First-principles data

rhombohedral BaSrTl2I6 (No. 146), +1.5% uniaxial strain along [0001]; PET-MAD-S 1.6+D3(BJ) (machine-learned potential); volume: 49 Å³/atom
B2 IrAl, -0.75% biaxial strain in the (111) plane; r2SCAN meta-GGA; lattice constant a: 2.984 Å; density: 13.69 g/cm³; mean distance to the nearest neighbour: 2.577 Å; shortest distance from Al to its first shell of neighbours: 2.577 Å; longest distance from Al to its first shell of neighbours: 2.607 Å; strain normal to the (111) plane: 0.544 % [experimental value: unstrained IrAl (Pm-3m): a = 2.983 Å (powder); unstrained IrAl (Pm-3m): density = 13.709 g/cm³ (X-ray)]
Nb2MoCrN4 (P-6m2); SevenNet-l3i5 (machine-learned potential); lowest optical phonon at the zone centre (negative if imaginary): -78.94 cm⁻¹
orthorhombic K2PdS2 (No. 36); vdW-DF3-opt1 (remark: doubtful: it includes the strain energy of another functional's geometry); formation energy: -1.0 eV/atom
orthorhombic HAlS2 (No. 31); G0W0+BSE (remark: doubtful); reflectance at 589 nm: 15.91 %; refractive index at 589 nm: 2.327
rhombohedral Al2B2N3As (No. 160); r2SCAN meta-GGA; density: 3.901 g/cm³; mean distance to the nearest neighbour: 1.717 Å; lattice constant a: 3.063 Å; lattice constant c: 30.26 Å; mean distance from the Al site to its first shell of neighbours: 1.882 Å
rhombohedral Ag2Cu4Al (No. 160); HSE06 hybrid DFT (remark: doubtful: it includes the strain energy of another functional's geometry); formation energy: 0.1 eV/atom
rhombohedral Mg4Ge3Se5Te2 (No. 160); SCAN; volume: 23 Å³/atom
Sr3Mg2P4 (C2/m), -1% biaxial strain in the (100) plane; vdW-DF2; volume: 25 Å³/atom
trigonal NiPdAu7 (No. 162); EAM (force field); volume: 16 Å³/atom
tetragonal UIr2Ge2 (No. 139), +3% biaxial strain in the (001) plane; HSEsol (remark: not the ground state); density of states within about 0.2 eV of the Fermi level: 0.359 states/eV per atom; spin polarisation near the Fermi level: 14.36 %; largest spin moment on one atom: 2.160 μB
rhombohedral Ga2AlB2P5 (No. 160), -2% uniaxial strain along [0001]; PET-OMAD-S (machine-learned potential); volume: 16 Å³/atom